When Dy4Hg5Zn2 [P2/m] is calculated with r2SCAN+rVV10 (remark: 4f levels left out), the calculated bandgap is 0.00 eV.
When Ge7Y3 [Cmmm] is calculated with r²SCAN, the E_f is -0.53 eV/atom.
We ran HSE06 on RaNb2O3(PO4)2 [R-3c] and found that its calculated bandgap is 4.12 eV.
We ran G0W0 from r2SCAN on orthorhombic silver indium sulfide and found that its G0W0 Fermi surface complexity factor for electrons is 0.9, its smallest principal electron effective mass (G₀W₀) is 0.16 mₑ, its G0W0 electron effective mass along the heaviest direction is 0.17 mₑ, its assured n-type complexity factor calculated with G0W0 is 0.9 and its assured DOS mass m_d* for electrons from G₀W₀ is 0.16 mₑ.
We ran linear response in r2SCAN on Ca3Li5Zn2 [P4/mbm] and found that its electron-phonon mass enhancement parameter λ is 0.40.
When GeIn4La3 [I4/mcm] is calculated with r2SCAN+rVV10, the density ρ is 6.98 g/cm^3, the formation energy ΔE_cp relative to the most competing phases is 12 meV/atom, the cohesion energy is 4.16 eV/atom and the DOS(E_F) is 0.70 per eV per atom.
When Ca2IrO5 [Pnma] is calculated with r²SCAN, the E_f is -2.03 eV/atom.
We ran Boltzmann equation in the hybrid HSE06 on BeO [F-43m] and found that its wave-like tunneling fraction of κ_L at 300 K from the Boltzmann transport equation with HSE06 is 0.00 %, its lattice thermal conductivity anisotropy ratio κ_max/κ_min at 300 K (BTE, HSE06) is 1.00, its lattice contribution to the thermal conductivity at 300 K, minimized over direction (Boltzmann equation, HSE06 hybrid functional) is 468.40 W m⁻¹ K⁻¹, its HSE06 mean relative line width of the phonon modes at 300 K from the Peierls-Boltzmann equation is 0.20 % and its orientation-averaged phonon thermal conductivity at 300 K calculated with the HSE06 hybrid functional is 468.4 W m⁻¹ K⁻¹. Experimentally, BeO (P63mc) has a thermal conductivity of 250 W/(m K) (substrate).
When CaLa2S4 [I-42d] is calculated with r²SCAN, the ε_elec from r2SCAN is 6.70.
When Ba7Ir6O19 [C2/m] is calculated with time-dependent LDA, the energy of the dominant peak in the electron energy-loss spectrum from time-dependent DFT is 28.1 eV.
We ran r²SCAN on discandium carbide [R-3m] and found that its cell volume per atom is 17.7 Å^3/atom.
When Ga2Te5 [C2/m] is calculated with HSE06, the calculated smallest direct gap is 1.22 eV. Experimentally, Ga2Te5 (I4/m) has a smallest direct gap of 1.36 eV (film, optical absorption corrected for scattering).